Measurements on Ga4SnS7 (Pc) find a volume of 22.91 Å³/atom (293 K, diffraction). At the HSE06+D3 level, Ga4SnS7 (Pc) shows a volume of 22.3 Å³ per atom.